Y$_{4}$PtNi$_{3}$ (space group I4/mmm, no. 139) was studied in SevenNet-l3i5 (machine-learned potential) (remark: without LO-TO splitting), where its maximum zone-center phonon frequency (no LO-TO splitting) equals 195 cm^-1.
Within PET-MAD-S 1.6+D3(BJ) (machine-learned potential), Cd4SeSTe2 (space group Aem2) (remark: without LO-TO splitting) is found to have a maximum zone-center phonon frequency (no LO-TO splitting) of 260 cm^-1.
Within PET-OMAD-S (machine-learned potential), Rh2Al2Sn (space group P-3m1) (remark: without LO-TO splitting) is found to have a maximum zone-center phonon frequency (no LO-TO splitting) of 332 cm^-1.
Within PBEsol, YAuO$_{2}$ (space group P6$_{3}$/mmc, no. 194) (+1% biaxial strain in the (0001) plane) (remark: without LO-TO splitting) is found to have a maximum zone-center phonon frequency (no LO-TO splitting) of 682 cm^-1.
Pd$_{2}$Zn$_{3}$ (space group P$\bar{3}$m1, no. 164) was studied in MACE-MPA-0 (machine-learned potential) (remark: without LO-TO splitting), where its maximum zone-center phonon frequency (no LO-TO splitting) equals 190 cm^-1.
GeHf$_{6}$C$_{6}$Sn (space group R3m, no. 160) was studied in SevenNet-0 (machine-learned potential) (remark: without LO-TO splitting), where its maximum zone-center phonon frequency (no LO-TO splitting) equals 588 cm^-1.
Within SevenNet-l3i5 (machine-learned potential), ordered SnS$_{0.2}$Te$_{0.8}$ (space group R3m, no. 160) (remark: without LO-TO splitting) is found to have a maximum zone-center phonon frequency (no LO-TO splitting) of 178 cm^-1.
Ti$_{5}$In$_{3}$ (space group Cmmm, no. 65) was studied in PET-OMAD-S (machine-learned potential) (remark: without LO-TO splitting), where its maximum zone-center phonon frequency (no LO-TO splitting) equals 257 cm^-1.
Within PET-OMAD-S (machine-learned potential), TiPt$_{3}$Al$_{5}$ (space group Imm2, no. 44) (remark: without LO-TO splitting) is found to have a maximum zone-center phonon frequency (no LO-TO splitting) of 317 cm^-1.
Within PET-OMat-S+D3(BJ) (machine-learned potential), C10H12Br2CuN4O2 (space group P-1) (remark: without LO-TO splitting) is found to have a maximum zone-center phonon frequency (no LO-TO splitting) of 3149 cm^-1.
C$_{10}$H$_{10}$F$_{6}$ClN$_{2}$P (space group C2/m, no. 12) was studied in rVV10 (remark: without LO-TO splitting), where its maximum zone-center phonon frequency (no LO-TO splitting) equals 3166 cm^-1.
Within PET-OMat-S+D3(BJ) (machine-learned potential), CdZn$_{3}$Se$_{2}$Te$_{2}$ (space group Pmm2, no. 25) (remark: without LO-TO splitting) is found to have a maximum zone-center phonon frequency (no LO-TO splitting) of 211 cm^-1.
Ti$_{5}$C$_{2}$N$_{3}$ (space group Immm, no. 71) was studied in SevenNet-0 (machine-learned potential) (remark: without LO-TO splitting), where its maximum zone-center phonon frequency (no LO-TO splitting) equals 602 cm^-1.
Within MACE-MPA-0 (machine-learned potential), Ti2InTe4 (space group P2/m) (remark: without LO-TO splitting) is found to have a maximum zone-center phonon frequency (no LO-TO splitting) of 249 cm^-1.
RbCl$_{3}$ (space group R$\bar{3}$m, no. 166) was studied in r2SCAN (remark: without LO-TO splitting), where its maximum zone-center phonon frequency (no LO-TO splitting) equals 271 cm^-1.
Cs$_{2}$Rb$_{2}$KCuSb$_{2}$ (space group R$\bar{3}$m, no. 166) was studied in MACE-MPA-0 (machine-learned potential) (remark: without LO-TO splitting), where its maximum zone-center phonon frequency (no LO-TO splitting) equals 212 cm^-1.
LaInCaTe$_{3}$ (space group Cmcm, no. 63) was studied in PET-OMat-S (machine-learned potential) (remark: without LO-TO splitting), where its maximum zone-center phonon frequency (no LO-TO splitting) equals 226 cm^-1.
CsYbO$_{2}$ (space group R$\bar{3}$m, no. 166) was studied in MACE-MPA-0 (machine-learned potential) (remark: doubtful: it relaxed to a cell whose proportions differ from the given one's by over 8%; without LO-TO splitting), where its maximum zone-center phonon frequency (no LO-TO splitting) equals 341 cm^-1.
Within PBEsol, HfIrPd (space group Cmcm) (remark: without LO-TO splitting) is found to have a maximum zone-center phonon frequency (no LO-TO splitting) of 251 cm^-1.
TaNiCo$_{2}$ (space group P4/mmm, no. 123) was studied in PET-OMat-S (machine-learned potential) (remark: without LO-TO splitting), where its maximum zone-center phonon frequency (no LO-TO splitting) equals 249 cm^-1.
InGa$_{2}$Al$_{3}$P$_{6}$ (space group R3, no. 146) was studied in PBEsol (remark: without LO-TO splitting), where its maximum zone-center phonon frequency (no LO-TO splitting) equals 427 cm^-1.
Within PET-OMat-S (machine-learned potential), BeNi$_{2}$Si (space group P4/mmm, no. 123) (remark: without LO-TO splitting) is found to have a maximum zone-center phonon frequency (no LO-TO splitting) of 425 cm^-1.
Within HSEsol, MgGa$_{6}$Al (space group P4/mmm, no. 123) (remark: without LO-TO splitting) is found to have a maximum zone-center phonon frequency (no LO-TO splitting) of 236 cm^-1.
When AlSb (F-43m) is measured, the highest zone-centre phonon is 319 cm⁻¹ (infrared reststrahlen reflectivity). Within PBEsol, wurtzite AlSb (remark: without LO-TO splitting) is found to have a maximum zone-center phonon frequency (no LO-TO splitting) of 319 cm^-1.
Within PET-OMat-S (machine-learned potential), MnAuCu (space group I4mm) (remark: without LO-TO splitting) is found to have a maximum zone-center phonon frequency (no LO-TO splitting) of 207 cm^-1.
HfFe$_{2}$ (space group Fd$\bar{3}$m, no. 227) was studied in PET-OMat-S (machine-learned potential) (remark: without LO-TO splitting), where its maximum zone-center phonon frequency (no LO-TO splitting) equals 341 cm^-1.
Within SevenNet-l3i5 (machine-learned potential), GaIn$_{5}$N$_{3}$Sb$_{3}$ (space group Pmm2, no. 25) (remark: doubtful: it relaxed to a cell whose proportions differ from the given one's by over 8%; without LO-TO splitting) is found to have a maximum zone-center phonon frequency (no LO-TO splitting) of 468 cm^-1.
Sr$_{2}$Ti$_{2}$Sb$_{2}$OF$_{2}$ (space group I4/mmm, no. 139) (+2.25% biaxial strain in the (001) plane) was studied in r2SCAN (remark: without LO-TO splitting), where its maximum zone-center phonon frequency (no LO-TO splitting) equals 383 cm^-1.
Within EAM (force field), AgCu$_{3}$Au$_{3}$ (space group I4mm, no. 107) (remark: without LO-TO splitting) is found to have a maximum zone-center phonon frequency (no LO-TO splitting) of 209 cm^-1.
Within r2SCAN, K$_{2}$GeBr$_{4}$ (space group I4/mmm, no. 139) (remark: without LO-TO splitting) is found to have a maximum zone-center phonon frequency (no LO-TO splitting) of 135 cm^-1.
Within LDA, PtNiAl$_{2}$ (space group I$\bar{4}$m2, no. 119) (remark: without LO-TO splitting) is found to have a maximum zone-center phonon frequency (no LO-TO splitting) of 392 cm^-1.
Within SevenNet-l3i5 (machine-learned potential), AgNi$_{7}$ (space group R$\bar{3}$m, no. 166) (remark: without LO-TO splitting) is found to have a maximum zone-center phonon frequency (no LO-TO splitting) of 302 cm^-1.